First-principles data

1. Cu3Ga (Pm-3m): DFT (r2SCAN) modulus of rigidity 44 GPa, Young's modulus 121 GPa
2. ScAl4 (Cmmm): DFT (r2SCAN) modulus of rigidity 64 GPa, Young's modulus 156 GPa
3. Ni2Tl2O7 (Imma, orthorhombic): r2SCAN+U modulus of rigidity 94 GPa, Young's modulus 244 GPa
4. InPdHfLi (F-43m, cubic): DFT (r2SCAN) modulus of rigidity 66 GPa, Young's modulus 166 GPa
5. TiB2O5 (P21/c, monoclinic): DFT (r2SCAN) modulus of rigidity 127 GPa, Young's modulus 315 GPa
6. Mg3N2 (R-3c, rhombohedral): DFT (r2SCAN) modulus of rigidity 86 GPa, Young's modulus 208 GPa
7. Pd3LaSe4 (Pm-3n, cubic): DFT (r2SCAN) modulus of rigidity 28 GPa, Young's modulus 75 GPa
8. Zr2MgN3 (I41/amd, tetragonal): DFT (r2SCAN) modulus of rigidity 169 GPa, Young's modulus 409 GPa
9. D022-Ga3Ti: DFT (r2SCAN) modulus of rigidity 84 GPa, Young's modulus 203 GPa
10. AlScF6 (R-3, rhombohedral): DFT (r2SCAN) modulus of rigidity 39 GPa, Young's modulus 75 GPa
11. Ir4Sn5In2Te6 (P1, triclinic): DFT (r2SCAN) modulus of rigidity 53 GPa, Young's modulus 131 GPa
12. Y3CCl3 (I4132, cubic): DFT (r2SCAN) modulus of rigidity 39 GPa, Young's modulus 96 GPa
13. Al4Ni (Imma, orthorhombic): DFT (r2SCAN) modulus of rigidity 53 GPa, Young's modulus 136 GPa
14. Lu2Cu4O5 (P21/m): DFT (r2SCAN) modulus of rigidity 32 GPa, Young's modulus 89 GPa
15. CuB6Se2 (C2/c, monoclinic): DFT (r2SCAN) modulus of rigidity 53 GPa, Young's modulus 132 GPa
16. Mg2B2O (R-3m, rhombohedral): DFT (LDA) modulus of rigidity 114 GPa, Young's modulus 276 GPa
17. InAu5Si (P4/mmm, tetragonal): DFT (r2SCAN) modulus of rigidity 26 GPa, Young's modulus 72 GPa
18. V5Na3O12 (Ia-3d, cubic): r2SCAN+U modulus of rigidity 51 GPa, Young's modulus 129 GPa
19. stannite HgCu2GeS4 (I-42m, tetragonal): DFT (r2SCAN) modulus of rigidity 29 GPa, Young's modulus 77 GPa
20. SnPtO4 (P2/m, monoclinic), spin polarisation off: DFT (r2SCAN) modulus of rigidity 91.9 GPa, Young's modulus 241 GPa
21. Ca3H3Cl (P4/nmm, tetragonal): DFT (r2SCAN) modulus of rigidity 20 GPa, Young's modulus 51 GPa
22. PtNi6O8 (Fm-3m, cubic): r2SCAN+U+rVV10 modulus of rigidity 88 GPa, Young's modulus 228 GPa
23. AlGaH4S2BrCl5 (P1, triclinic): r2SCAN+rVV10 modulus of rigidity 6 GPa, Young's modulus 15 GPa
24. In2HgS4 (Fd-3m, cubic): r2SCAN+rVV10 modulus of rigidity 22 GPa, Young's modulus 61 GPa
25. Ag4SrSb2 (R-3m, rhombohedral): r2SCAN+rVV10 modulus of rigidity 14 GPa, Young's modulus 38 GPa
26. HfLa2O2N2 (Pbam, orthorhombic): DFT (r2SCAN) modulus of rigidity 57 GPa, Young's modulus 153 GPa
27. TaHfC2 (I41/amd, tetragonal): DFT (r2SCAN) modulus of rigidity 220 GPa, Young's modulus 528 GPa; vs measured: TaHfC2 (alloy, Fm-3m): Young's modulus 523.8 GPa
28. Au5LiSi (P4/mmm, tetragonal): DFT (r2SCAN) modulus of rigidity 32 GPa, Young's modulus 88 GPa
29. cubic Ti3Sb: DFT-PBEsol modulus of rigidity 30 GPa, Young's modulus 83 GPa
30. InNbCs4P4 (P21212, orthorhombic): DFT (r2SCAN) modulus of rigidity 9 GPa, Young's modulus 23 GPa
31. NbTa4Ti3Gd4Ca3NaO28 (P2/m, monoclinic): DFT (r2SCAN) modulus of rigidity 105 GPa, Young's modulus 262 GPa
32. 4H-GaAs (P63mc): r2SCAN+rVV10 modulus of rigidity 48 GPa, Young's modulus 118 GPa; vs measured: GaAs (F-43m): shear modulus 46.6 GPa, Young's modulus 119 GPa (single crystal)